1. La3AlO (space group Cmcm), (100) surface, 5.7 Å film: GGA-PBEsol calculated energy band gap 0.00 eV
2. ZnAg$_3$Sr$_2$ (space group Fmmm), substitutional Na impurity at the Sr site (next to 8 Ag and 4 Zn), 1 out of 12: BEEF-vdW (remark: doubtful: it includes the strain energy of another functional's geometry) energy of substitution 0.95 eV
3. TbTlSe2 (space group R-3m): GGA-PBEsol formation energy per atom -1.34 eV/atom
4. SiP (silicon phosphide), 2D sheet: GGA-PBEsol ionization energy 5.96 eV
5. MoWNb$_2$C$_4$ (space group P3m1): GGA-PBEsol atomic volume 10.7 Å^3/atom
6. Ir$_2$La$_3$ (space group R$\bar{3}$), substitutional Y impurity at the La site (14-fold site), 1 out of 18: r²SCAN energy of substitution -0.29 eV
7. GaMg$_2$SbN$_4$ (space group Pmn2$_1$), substitutional Co impurity at the Ga site, 1 out of 4: r²SCAN total spin magnetic moment of the cell 4 μ_B, largest local spin magnetic moment μ$_{spin}$ 2.736 μ_B
8. Mg2AgInSe4 (space group I-42m), Au substituting for Mg, 10% Au: GGA-PBEsol (remark: doubtful: the moment doesn't fit the electron count, so bands are partly filled on this k-mesh) total spin magnetic moment of the cell 0.858 μ_B, largest local spin magnetic moment μ$_{spin}$ 0.160 μ_B
9. ZnAu$_2$Fe (space group Fm$\bar{3}$m): MACE-MPA-0 (machine-learned potential) atomic volume 15.7 Å^3/atom
10. Sr3Al2Si2 (space group Immm): GGA-PBEsol atomic volume 27.0 Å^3/atom [measured: volume 26.64 Å³/atom (diffraction)]
11. WSTe (space group Cm), neutral Te-on-S antisite defect (site 4 of 4), 24-atom simulation cell, with respect to the elemental phases: HSE (remark: doubtful: it includes the strain energy of another functional's geometry) formation enthalpy 0.98 eV
12. Zn$_3$Pt (space group Pmmn): OFR2 (remark: doubtful: it includes the strain energy of another functional's geometry) formation energy per atom -0.38 eV/atom
13. CrNiN2 (space group I-42d): SevenNet-l3i5 (machine-learned potential) Hill shear modulus 27.22 GPa, Young's modulus (Voigt–Reuss–Hill average) 76.51 GPa, elastic stiffness coefficient c$_{11}$ 176.4 GPa, elastic stiffness coefficient c$_{12}$ 110.8 GPa, elastic stiffness coefficient c$_{13}$ 113.6 GPa, elastic stiffness coefficient c$_{33}$ 180.6 GPa
14. Au$_2$YMg$_2$ (space group I4/mmm), substitutional Ag impurity at the Au site, 1 out of 10: HSE density of electronic states g(E) within roughly 0.4 eV on either side of the Fermi level 0.453 states/eV per atom
15. SbS (space group P$\bar{3}$m1): r2SCANh calculated largest spacing between adjacent energy levels near the Fermi level 0.374 eV, calculated electronic gap between occupied and empty levels 0.374 eV
16. Zn$_2$PtCo (space group Fm$\bar{3}$m), (110) facet, 10.4 Å thick film: HSE03 (remark: doubtful: it includes the strain energy of another functional's geometry) specific surface energy -0.40 J/m²
17. Zn$_8$S$_2$TeSe$_5$ (space group Pm): evGW@r2SCAN median of the energy distribution of optical transitions 7.152 eV
18. α-chromium: DFT-LDA calculated energy band gap 0.00 eV [measured: band gap 0 eV (a metal, no gap)]
19. Ni$_4$PdPt (space group F$\bar{4}$3m), neutral Ni vacancy, supercell size: 24 atoms: r²SCAN (remark: doubtful: the result may have an error that comes from the set-up or the analysis) average outward displacement of the defect's nearest neighbors -0.134 Å
20. AlPt$_2$CaGe (space group P4/nmm), neutral Al vacancy, supercell size: 30 atoms: GGA-PBEsol density of electronic states g(E) within roughly 0.4 eV on either side of the Fermi level 0.508 states/eV per atom
21. BaGe$_2$ (barium digermanide) (space group Cmmm): SOGGA atomic volume 26.7 Å^3/atom [measured: BaGe2 (I41/amd): volume 27.76 Å³/atom (diffraction)]
22. VCa$_2$O$_4$, thin film exposing the (010) face, thickness: approx. 14 Å, indexing: ordered cell, substitution: Mg for outermost Ca: HSE calculated energy band gap 3.17 eV
23. PdSi$_7$O$_{16}$ (space group P1), distant pair: r²SCAN total spin magnetic moment of the cell 4 μ_B, largest local spin magnetic moment μ$_{spin}$ 0.775 μ_B
24. Zn$_8$Ru$_3$Y$_3$ (space group C2/m), substitutional Mn impurity at the Ru site (8-fold site), 1 out of 6: GGA-PBEsol energy of substitution 0.03 eV
25. Ga6Al2P4SbAs3 (space group Cm): HSE atomic volume 22.3 Å^3/atom
26. NbFe3Ga2 (space group P-3m1), (10-10) surface, 7.1 Å film: GGA-PBEsol electron work function 4.13 eV
27. Ni$_2$Pt, thin film exposing the (010) face, roughly 11 Å in thickness, outermost Ni sites occupied by Fe: r²SCAN density of electronic states g(E) within roughly 0.2 eV on either side of the Fermi level 0.904 states/eV per atom, spin polarization ratio near the Fermi energy -76.99 %, largest local spin magnetic moment μ$_{spin}$ 3.414 μ_B
28. Al$_3$Cu$_2$Ta$_3$ (space group P3m1), (11$\bar{2}$0) facet, 6.5 Å thick film: PET-OMAD-S (machine-learned potential) specific surface energy 1.75 J/m²
29. In12Ga12PN19As4 (space group P3m1): HSE calculated electronic gap between occupied and empty levels 0.000 eV
30. Al$_3$Zn$_4$AuLa$_2$ (space group P$\bar{4}$m2), substitutional Si impurity at the Al site (5-fold site), 1 out of 12: r2SCAN+SOC density of electronic states g(E) within roughly 0.4 eV on either side of the Fermi level 0.421 states/eV per atom
31. Na$_5$HCl$_4$ (space group C2/m): GGA-PBEsol (remark: doubtful) directionally averaged hole effective mass (harmonic mean) 4.388 m_e
32. Ni$_2$Pt$_3$Co (space group C2/m), (010) facet, 8.0 Å thick film: GGA-PBEsol average nearest-neighbour interatomic distance 2.491 Å, geometric slab thickness excluding atomic radii 6.540 Å, shortest interatomic contact 2.411 Å